ordered In0.5Ga0.5N (#115), -0.5% biaxial strain in the (001) plane; LDA (remark: without LO-TO splitting); top optical phonon: 633 cm⁻¹
Si, isolated sheet; revPBE+D3(BJ) (remark: without LO-TO splitting); top optical phonon: 592 cm⁻¹
ordered PbSe0.5Te0.5 (#99), +1% uniaxial strain along [001]; LDA (remark: without LO-TO splitting); top optical phonon: 103 cm⁻¹
ordered Ga0.5Al0.5N (#160), +2% biaxial strain in the (0001) plane; PET-MAD-S 1.6 (machine-learned potential) (remark: without LO-TO splitting); top optical phonon: 712 cm⁻¹
Cu4In3GaO8 (#12); MACE-MPA-0+D3(BJ) (machine-learned potential) (remark: without LO-TO splitting); top optical phonon: 628 cm⁻¹
ordered AlSe0.5S0.5 (#187), +0.8% biaxial strain in the (0001) plane; PBE+D3(BJ) (remark: without LO-TO splitting); top optical phonon: 479 cm⁻¹
GeSb2S4 (#119); PBE (remark: without LO-TO splitting); top optical phonon: 212 cm⁻¹
Mg2SSe (P3m1); PBEsol (remark: without LO-TO splitting); top optical phonon: 330 cm⁻¹
wurtzite CdS, +2.25% shear strain between [11-20] and [0001]; r²SCAN (remark: without LO-TO splitting); top optical phonon: 295 cm⁻¹ [measured: CdS (F-43m): highest zone-centre phonon 246 cm⁻¹ (film, 4.1 nm, 100 K, in situ resonant Raman)]
zinc-blende AlAs (#216); PET-MAD-S 1.6+D3(BJ) (machine-learned potential) (remark: without LO-TO splitting); top optical phonon: 359 cm⁻¹ [measured: highest zone-centre phonon 363 cm⁻¹ (zinc blende, Raman)]
HfCrGa4 (#47); PET-OMat-S (machine-learned potential) (remark: without LO-TO splitting); top optical phonon: 242 cm⁻¹
RuCoCu4Al6 (#10); SevenNet-0 (machine-learned potential) (remark: without LO-TO splitting); top optical phonon: 432 cm⁻¹